Formula  Symmetry  System  Method  Result  observed
TaWAs₂Cl₂  P-6m2, hexagonal  at 4 GPa  PBE+D3(BJ)  lattice constant a 2.986 angstrom; cell parameter along the c axis 13.47 angstrom; D_calc 9.353 g/cc; average nearest-neighbor distance 2.608 angstrom; minimum distance from W to its nearest neighbors 2.517 angstrom; maximum distance from W to its first-shell neighbors 2.517 angstrom  -
HfSSe  P3m1, trigonal  -  PBE+D3(BJ)  lattice constant a 3.660 angstrom; cell parameter along the c axis 5.912 angstrom; D_calc 7.009 g/cc; average nearest-neighbor distance 2.583 angstrom; minimum distance from S to its nearest neighbors 2.540 angstrom; maximum distance from S to its first-shell neighbors 2.540 angstrom  -
MgAl2HfO6  R32  -  DFT-r2SCAN  lattice constant a 5.098 angstrom; cell parameter along the c axis 12.47 angstrom; D_calc 6.261 g/cc; average nearest-neighbor distance 1.904 angstrom  -
ZrPtS₄  -  sheet, -1% uniaxial strain in its plane, at right angles to a shortest lattice vector  DFT-PBEsol  lattice constant a 3.591 angstrom; b-axis length 5.758 angstrom; average nearest-neighbor distance 2.434 angstrom; thickness excluding van der Waals radii 3.019 angstrom; minimum distance from Zr to its nearest neighbors 2.544 angstrom; maximum distance from Zr to its first-shell neighbors 2.548 angstrom  -
InAl₂Sb₃  P1, triclinic  +3% uniaxial strain along [001]  DFT-r2SCAN  lattice constant a 4.421 angstrom; b-axis length 7.944 angstrom; cell parameter along the c axis 11.79 angstrom; D_calc 4.659 g/cc; average nearest-neighbor distance 2.706 angstrom; minimum distance from Sb to its nearest neighbors 2.649 angstrom  -
ordered Sn₀.₂₅Ge₀.₇₅Te  C2/m, monoclinic  -1.2% uniaxial strain along [100]  DFT-r2SCAN  lattice constant a 14.06 angstrom; b-axis length 4.311 angstrom; cell parameter along the c axis 7.479 angstrom; D_calc 6.306 g/cc; average nearest-neighbor distance 2.970 angstrom; minimum distance from Ge to its nearest neighbors 2.930 angstrom  -
Zr₂Ni  I4/mcm, tetragonal  -  DFT-PBEsol  lattice constant a 6.423 angstrom; cell parameter along the c axis 5.147 angstrom; D_calc 7.542 g/cc; average nearest-neighbor distance 2.676 angstrom  a = 6.509, c = 5.259 Å (303 K, powder XRD), density = 7.234 g/cm³ (single crystal, 293 K)
ferberite (FeWO4)  P2/c  -2% uniaxial strain along [001]  DFT-PBEsol  lattice constant a 4.679 angstrom; b-axis length 5.694 angstrom; cell parameter along the c axis 4.831 angstrom; D_calc 7.837 g/cc; average nearest-neighbor distance 1.892 angstrom; minimum distance from W to its nearest neighbors 1.823 angstrom  FeWO4 (P2/c): a = 4.725, b = 5.696, c = 4.95 Å (neutron powder diffraction, on the paper's own axes); unstrained FeWO4 (wolframite, P2/c): density = 7.52 g/cm³ (298 K, X-ray diffraction)
PbTiTa₂Se₈  Cm, monoclinic  +1.6% biaxial strain in the (001) plane  DFT-PBEsol  lattice constant a 18.92 angstrom; b-axis length 5.072 angstrom; cell parameter along the c axis 6.812 angstrom; D_calc 6.393 g/cc; average nearest-neighbor distance 2.470 angstrom; minimum distance from Se to its nearest neighbors 2.364 angstrom  -
AlBN₂  P-4m2, tetragonal  -  DFT-PBEsol  lattice constant a 2.796 angstrom; cell parameter along the c axis 4.126 angstrom; D_calc 3.389 g/cc; average nearest-neighbor distance 1.693 angstrom  -
zinc-blende CdTe  F-43m  +1% biaxial strain in the (111) plane  DFT-PBEsol  lattice constant a 6.496 angstrom; D_calc 5.818 g/cc; average nearest-neighbor distance 2.806 angstrom; minimum distance from Te to its nearest neighbors 2.806 angstrom; maximum distance from Te to its first-shell neighbors 2.815 angstrom; out-of-plane strain normal to (111) -0.818 %  unstrained CdTe (F-43m): density = 5.85 g/cm³ (polycrystal, hot-pressed); unstrained CdTe (zincblende, F-43m): a = 6.481 Å (298 K)
CaGaAl₂As  P3m1, trigonal  -3% uniaxial strain along [0001]  DFT-PBE  lattice constant a 4.260 angstrom; cell parameter along the c axis 7.023 angstrom; D_calc 3.591 g/cc; average nearest-neighbor distance 2.645 angstrom; minimum distance from Ca to its nearest neighbors 2.994 angstrom; maximum distance from Ca to its first-shell neighbors 3.074 angstrom  -
TiCrP  P-62m  at 20 GPa  DFT-r2SCAN  lattice constant a 6.234 angstrom; cell parameter along the c axis 3.129 angstrom; D_calc 6.189 g/cc; average nearest-neighbor distance 2.336 angstrom; minimum distance from P to its nearest neighbors 2.232 angstrom; maximum distance from P to its first-shell neighbors 2.458 angstrom  TiCrP (P-62m) at ambient pressure: a = 6.4, c = 3.29 Å (diffraction)
Ba₂TiRuO₆  Amm2, orthorhombic  -  DFT-PBE  lattice constant a 8.092 angstrom; b-axis length 5.673 angstrom; cell parameter along the c axis 5.677 angstrom; D_calc 6.621 g/cc; average nearest-neighbor distance 2.139 angstrom  -
HfCoSi  F-43m, cubic  -  DFT-PBEsol  lattice constant a 5.718 angstrom; D_calc 9.432 g/cc; average nearest-neighbor distance 2.476 angstrom  -
K₂PbSnBr₆  P4/mmm, tetragonal  -  DFT-PBE  lattice constant a 5.924 angstrom; cell parameter along the c axis 11.84 angstrom; D_calc 3.530 g/cc; average nearest-neighbor distance 3.181 angstrom; minimum distance from Sn to its nearest neighbors 2.918 angstrom; maximum distance from Sn to its first-shell neighbors 2.962 angstrom  -
TiMoC₂  R-3m, rhombohedral  -1.2% uniaxial strain along [0001]  DFT-r2SCAN  lattice constant a 3.064 angstrom; cell parameter along the c axis 14.97 angstrom; D_calc 6.871 g/cc; average nearest-neighbor distance 2.160 angstrom; minimum distance from C to its nearest neighbors 2.155 angstrom; maximum distance from C to its first-shell neighbors 2.174 angstrom  -
rutile SnO2  P42/mnm  +3% biaxial strain in the (001) plane  DFT (LDA)  lattice constant a 4.872 angstrom; cell parameter along the c axis 3.138 angstrom; D_calc 6.720 g/cc; average nearest-neighbor distance 2.060 angstrom; minimum distance from O to its nearest neighbors 2.060 angstrom; maximum distance from O to its first-shell neighbors 2.111 angstrom  unstrained SnO2 (P42/mnm): density = 6.99 g/cm³; unstrained SnO2 (rutile type, P42/mnm): a = 4.75, c = 3.19 Å
Zr₂TiMoN₄  I-4m2, tetragonal  +1% biaxial strain in the (001) plane  DFT-r2SCAN  lattice constant a 4.505 angstrom; cell parameter along the c axis 8.780 angstrom; D_calc 7.124 g/cc; average nearest-neighbor distance 2.172 angstrom; minimum distance from Mo to its nearest neighbors 2.205 angstrom; maximum distance from Mo to its first-shell neighbors 2.254 angstrom  -
KH₂PO₃S  Cm, monoclinic  +2% biaxial strain in the (100) plane  DFT-PBEsol  lattice constant a 6.376 angstrom; b-axis length 6.380 angstrom; cell parameter along the c axis 6.025 angstrom; D_calc 2.187 g/cc; average nearest-neighbor distance 1.506 angstrom; minimum distance from K to its nearest neighbors 2.842 angstrom  KH2PO3S (Cm): a = 6.549, b = 6.317, c = 5.894 Å (293 K, X-ray diffraction, on the paper's own axes)
Mg₂SnSe₆S  -  sheet  DFT-PBE  lattice constant a 6.988 angstrom; average nearest-neighbor distance 2.525 angstrom; thickness excluding van der Waals radii 3.791 angstrom  -
Li₂Pd  P6/mmm, hexagonal  -  DFT-PBEsol  lattice constant a 4.184 angstrom; cell parameter along the c axis 2.674 angstrom; D_calc 4.926 g/cc; average nearest-neighbor distance 2.502 angstrom  a = 4.231, c = 2.733 Å (powder X-ray diffraction)
NbWO₄  Cmmm, orthorhombic  -  DFT-PBE  lattice constant a 7.037 angstrom; b-axis length 7.101 angstrom; cell parameter along the c axis 2.798 angstrom; D_calc 8.094 g/cc; average nearest-neighbor distance 2.009 angstrom; minimum distance from W to its nearest neighbors 1.972 angstrom  -
ordered Sn₀.₇₅Ge₀.₂₅S₂  -  sheet, +3% uniaxial strain along a shortest lattice vector  DFT-PBEsol  lattice constant a 3.688 angstrom; b-axis length 12.32 angstrom; average nearest-neighbor distance 2.497 angstrom; thickness excluding van der Waals radii 3.017 angstrom; minimum distance from S to its nearest neighbors 2.381 angstrom; maximum distance from S to its first-shell neighbors 2.582 angstrom  -
ordered PbSn₂S₀.₅Se₂.₅  Cm, monoclinic  -  DFT-r2SCAN  lattice constant a 22.11 angstrom; b-axis length 4.265 angstrom; cell parameter along the c axis 7.560 angstrom; D_calc 6.492 g/cc; average nearest-neighbor distance 2.861 angstrom; ∠(a, c) of the conventional cell 109.2 degrees  -
TaWC₂  P3m1, trigonal  -3.6% uniaxial strain along [1-100]  DFT-PBE  lattice constant a 3.224 angstrom; cell parameter along the c axis 5.847 angstrom; D_calc 12.04 g/cc; average nearest-neighbor distance 2.038 angstrom; minimum distance from C to its nearest neighbors 2.005 angstrom; maximum distance from C to its first-shell neighbors 2.090 angstrom  -
La₂ScAlO₆  P4/mmm, tetragonal  -  DFT-PBEsol  lattice constant a 3.929 angstrom; cell parameter along the c axis 7.735 angstrom; D_calc 6.199 g/cc; average nearest-neighbor distance 2.072 angstrom  -
NbRu₃Al₂  Cmmm, orthorhombic  +2.4% uniaxial strain along [001]  DFT-PBEsol  lattice constant a 4.255 angstrom; b-axis length 12.65 angstrom; cell parameter along the c axis 3.145 angstrom; D_calc 8.826 g/cc; average nearest-neighbor distance 2.619 angstrom; minimum distance from Nb to its nearest neighbors 2.646 angstrom  -
ordered Ba₀.₅Ca₀.₅Sb₂O₆  P-31m, trigonal  -  DFT-PBEsol  lattice constant a 5.305 angstrom; cell parameter along the c axis 10.81 angstrom; D_calc 5.398 g/cc; average nearest-neighbor distance 2.066 angstrom  -
Ga2BAs3  P3m1  at 1 GPa  DFT-r2SCAN  lattice constant a 3.795 angstrom; cell parameter along the c axis 9.384 angstrom; D_calc 5.319 g/cc; average nearest-neighbor distance 2.256 angstrom; minimum distance from As to its nearest neighbors 2.064 angstrom; maximum distance from As to its first-shell neighbors 2.436 angstrom  -
CaTiAsBr  Pmm2, orthorhombic  -  DFT-PBEsol  lattice constant a 4.130 angstrom; b-axis length 5.348 angstrom; cell parameter along the c axis 4.078 angstrom; D_calc 4.477 g/cc; average nearest-neighbor distance 2.678 angstrom  -
CoNiSi₄  P4/mmm, tetragonal  +2% biaxial strain in the (001) plane  DFT-PBEsol  lattice constant a 3.843 angstrom; cell parameter along the c axis 5.223 angstrom; D_calc 4.950 g/cc; average nearest-neighbor distance 2.317 angstrom; minimum distance from Co to its nearest neighbors 2.314 angstrom; maximum distance from Co to its first-shell neighbors 2.314 angstrom  -